chalcopyrite ZnSiP2 (space group I-42d), +1% biaxial strain in the (001) plane | r2SCAN | calculated Eg (direct): 1.455 eV [experiment: unstrained ZnSiP2 (I-42d): smallest direct gap = 2.96 eV (300 K, electroreflectance)]
PtTi₂Si₂ (space group Immm) | r2SCAN | electrical resistivity at 300 K: 30 μΩ·cm
Zn₃Cd₂S₂Te₃ (space group R3m), pressure: 0.5 GPa | DD-r2SCANH | calculated Eg (direct): 1.238 eV
NbGaBa₂O₆ (space group Fm3̄m), -1.5% (111) biaxial strain | r2SCAN | lattice parameter a: 8.007 Å | density: 6.902 g/cm3 | average nearest-neighbor distance: 2.158 Å | shortest bond length from Nb to its first coordination sphere: 1.993 Å | longest Nb bond length in the first coordination shell: 1.993 Å | strain component in the direction normal to (111): 0.865 %
cadmium gallium telluride (CdGa₂Te₄) (space group R3̄m) | rVV10 | density of electronic states g(E) within roughly 0.2 eV on either side of the Fermi level: 0.265 states/eV per atom
ZnCd4S2Se3 (space group R3m), +1% biaxial strain in the (0001) plane | r2SCAN | lowest ω_opt(Γ) (< 0 if imaginary): 25.79 cm-1
KLi6PO6 (space group R-3m) | r2SCAN | directionally averaged hole effective mass (harmonic mean): 1.755 m₀
VNb₃Ta₂C₆ (space group P3m1) | HSE06 (remark: doubtful: it includes the strain energy of another functional's geometry) | formation energy: -0.7 eV per atom
NiAs-type ScTe (space group P63/mmc), +2% uniaxial strain along [1-100], other dimensions held | HSE06 | density of electronic states g(E) within roughly 0.2 eV on either side of the Fermi level: 0.523 states/eV per atom | elastic strain energy: 3.015 meV/atom | uniaxial stress σ (positive in tension): 1.923 GPa
In₂B₂O₄SeS (space group Cm) | r2SCAN | lowest ω_opt(Γ) (< 0 if imaginary): 52.62 cm-1 | mean high-frequency relative permittivity: 4.326 | long-wavelength index of refraction (isotropic average): 2.080
Ga₂AlMo₃Sb₃ (space group Fmm2), -1.6% (100) biaxial strain | r2SCAN | volume per atom: 17 A^3/atom
SeO2 (space group Pmc21) | rVV10 | volume per atom: 15 A^3/atom [experiment: SeO2 (P42/mbc): volume = 14.58 Å³/atom (139 K, diffraction)]
Zr2PtS6 (space group P-3m1), +2% uniaxial strain along [1-100] | rVV10 | volume per atom: 22 A^3/atom
AgCsTe (space group P6̄m2) | PBEsol | elastic tensor component C13: 10.15 GPa | elastic tensor component C33: 32.92 GPa | elastic tensor component C44: 11.16 GPa | Poisson's ratio (Hill): 0.268 | isotropic aggregate VP: 2.871 km s⁻¹ | transverse acoustic velocity vT in polycrystalline form: 1.615 km s⁻¹
Ge₂STe (space group I4̄2d) | r2SCAN (remark: without LO-TO splitting) | highest-frequency Γ mode without LO–TO splitting: 175 cm-1
Ti3Ir (space group Cmcm) | r2SCAN+SOC | formation energy: -0.6 eV per atom
TaNiCuAl (space group F-43m) | r2SCAN | volume per atom: 13 A^3/atom
CaLaAuGa (space group F-43m) | PET-OMat-S (machine-learned potential) | volume per atom: 26 A^3/atom
GaIn₃Sc₃N₇ (space group R3m), +1% (0001) biaxial strain | HSE03 | calculated Eg (direct): 1.864 eV
NiVNaAs₂ (space group I4̄m2) | MACE-MPA-0 (machine-learned potential) | arithmetic mean of the Voigt and Reuss shear moduli: 13.34 GPa | Hill-averaged Young's modulus: 35.24 GPa | elastic tensor component C11: 78.79 GPa | elastic tensor component C12: 37.78 GPa | elastic tensor component C13: 22.44 GPa | elastic tensor component C33: 27.33 GPa
Mn3W3Si2 (space group R32) | MACE-MPA-0 (machine-learned potential) | B0: 209 GPa
Na₃TeF (space group Pm3̄m) | AM05 | volume per atom: 21 A^3/atom
Al₃Co₄Ti (space group I4/mmm) | PBEsol | formation energy: -0.6 eV per atom
TaPt2S2Se4 (space group P3m1) | optB88-vdW (remark: doubtful: it includes the strain energy of another functional's geometry) | formation energy: -0.6 eV per atom